Experimentally, AlN (hexagonal, P63mc) has a band gap of 6.0 eV.
Q: What does HSE give for rhombohedral AlN (space group R3m, No. 160)?
A: The computed widest gap near the Fermi level is 5.103 eV and the computed gap between filled and empty levels is 5.103 eV.

Q: What does GW (G0W0@PBEsol) give for tetragonal Ti3Ni4As4 (space group I-42m, No. 121)?
A: The computed widest gap near the Fermi level is 0.969 eV and the computed gap between filled and empty levels is 0.969 eV.

Q: What does GGA-PBEsol give for a neutral copper antisite on the indium site in tetragonal CuInSiSe4 (space group I-4, No. 82) (35-atom cell)?
A: The computed widest gap near the Fermi level is 1.003 eV and the computed gap between filled and empty levels is 0.000 eV.

Q: What does HISS+SOC give for Zn substituting for Cd in KCdCl3 (space group Imma) (1 in 6)?
A: The computed widest gap near the Fermi level is 4.726 eV and the computed gap between filled and empty levels is 4.726 eV.

Q: What does r2SCAN0 give for Ge7C (space group Imm2)?
A: The computed widest gap near the Fermi level is 0.579 eV and the computed gap between filled and empty levels is 0.579 eV.

Q: What does HSE give for an iron atom occupying a zinc lattice site (site 2 of 4) in monoclinic CdZn2O3 (space group Pm, No. 6) (1 in 8) (remark: doubtful: the moment doesn't fit the electron count, so bands are partly filled on this k-mesh)?
A: The computed widest gap near the Fermi level is 1.315 eV, the computed gap between filled and empty levels is 0.000 eV, the net spin moment of the cell is 4.25 μB and the largest spin moment on one atom is 3.753 μB.

Experimentally, undoped V2O5 (Pmmn) has a band gap of 2.3 eV.
Task: estimate the GGA-PBEsol result for a phosphorus atom occupying an oxygen lattice site (2-fold site) in orthorhombic V2O5 (space group Pmmn, No. 59) (1 in 20) (remark: doubtful).
Answer: computed widest gap near the Fermi level 0.419 eV

Task: estimate the GGA-PBEsol result for monoclinic ordered Sn0.2Ge0.8Te (space group Cm, No. 8).
Answer: computed widest gap near the Fermi level 0.299 eV and computed gap between filled and empty levels 0.299 eV

Q: What does HSE give for a neutral In vacancy in Y2ScInN4 (space group Cmmm) (32-atom cell) (remark: doubtful: a hybrid seldom loses a moment, so this one has probably kept a false state from its start)?
A: The computed widest gap near the Fermi level is 1.815 eV, the computed gap between filled and empty levels is 0.000 eV, the net spin moment of the cell is 0.000 μB and the largest spin moment on one atom is 0.000 μB.

Task: estimate the r2SCANh result for tetragonal GdTl9Te6 (space group I4/m, No. 87) (remark: doubtful).
Answer: computed widest gap near the Fermi level 0.860 eV and computed gap between filled and empty levels 0.860 eV

Task: estimate the HSE result for a silicon atom occupying a germanium lattice site in tetragonal Ti2PtNiGe2 (space group P-4m2, No. 115) (1 in 8).
Answer: computed widest gap near the Fermi level 0.631 eV and computed gap between filled and empty levels 0.631 eV

When undoped Cu2SiS3 (Cc) is measured, the band gap is 2.56 eV (powder).
Task: estimate the GGA-PBEsol result for O substituting for S (site 3 of 3) in Cu2SiS3 (space group Fdd2) (1 in 12).
Answer: computed widest gap near the Fermi level 0.872 eV and computed gap between filled and empty levels 0.872 eV

Task: estimate the DFT-LDA result for a germanium atom occupying a carbon lattice site in rhombohedral RbCrC2O6 (space group R-3, No. 148) (1 in 8).
Answer: computed widest gap near the Fermi level 1.220 eV and computed gap between filled and empty levels 1.220 eV

Task: estimate the HSE result for orthorhombic Fr2CdTe2 (space group Ibam, No. 72).
Answer: computed widest gap near the Fermi level 2.365 eV and computed gap between filled and empty levels 2.365 eV

Task: estimate the HSE result for trigonal In2Al4P3Sb3 (space group P3m1, No. 156).
Answer: computed widest gap near the Fermi level 0.355 eV and computed gap between filled and empty levels 0.355 eV

Q: What does HSE give for Fr2NiO2 (space group I4/mmm)?
A: The computed widest gap near the Fermi level is 3.896 eV, the computed gap between filled and empty levels is 3.896 eV and the largest spin moment on one atom is 1.410 μB.